Computed values

rhombohedral Pb3Si5 [R3m] | LDA | density of states within about 0.2 eV of the Fermi level 0.055 states/eV per atom
tetragonal ordered Cs0.5K0.5HI2 [I422], at 1 GPa | HSE06 | change in volume -9.523 %
hexagonal SnFe3Ge2 [P6/mmm], -1% uniaxial strain along [11-20] | rev-vdW-DF2 | computed band gap 0.00 eV
cubic ordered Nb3Al0.5Ga0.5 [Pm-3] | HSE06 | computed band gap 0.00 eV
AlGa2NAs2 [Imm2], +2.25% uniaxial strain along [100] | GAM (remark: without LO-TO splitting) | highest zone-center phonon frequency 430 cm-1
cubic ordered Hf0.75Ti0.25RhSb [P-43m] | r²SCAN | hole mass (harmonic mean over directions) 0.422 m_e
Na2TeO4 [I4/mmm] | SevenNet-l3i5 (machine-learned potential) | volume 13.6 Å³/atom; vs observed: Na2TeO4 (Pbcn): volume = 13.22 Å³/atom (diffraction)
LuInOSe2 [P4/nmm] | PBEsol (remark: without LO-TO splitting) | highest zone-center phonon frequency 509 cm-1
trigonal SrAg2S2 [P-3m1] | PBEsol | formation energy -0.92 eV/atom
L12 Pt3Ni [Pm-3m] | LDA (remark: doubtful) | net magnetic moment 0.29 μB/atom
orthorhombic Pb3O4 [Pbam], +3% uniaxial strain along [010] | r²SCAN | volume 17.4 Å³/atom; vs observed: unstrained Pb3O4 (P42/mbc): volume = 18.20 Å³/atom (293 K, diffraction)
tetragonal LuTi2Ga4 [I4/mmm], +1.2% uniaxial strain along [001] | r²SCAN | lattice constant a 6.624 Å | lattice constant c 5.507 Å | density 7.553 g/cm³ | mean distance to the nearest neighbour 2.682 Å | shortest distance from Ga to its first shell of neighbours 2.605 Å | longest distance from Ga to its first shell of neighbours 2.929 Å; vs observed: unstrained LuTi2Ga4 (YbMo2Al4 type, I4/mmm): a = 6.662, c = 5.484 Å
rhombohedral Mg4Se3O5 [R3] | MS2 (remark: doubtful: it includes the strain energy of another functional's geometry) | formation energy -1.46 eV/atom
BiO2 [C2/c], -0.8% uniaxial strain along [100] | DD-RSH-CAM | computed band gap 2.90 eV; vs observed: unstrained BiO2 (C2/c): optical gap = 2.0 eV (at an unstated temperature)
tetragonal BaAg2Te2 [I4/mmm] | HSE06 | formation energy -0.92 eV/atom
α-PbO2 [Pbcn] | PBEsol | formation energy -0.88 eV/atom; vs observed: formation enthalpy = -265.8 kJ/mol (α, 298 K)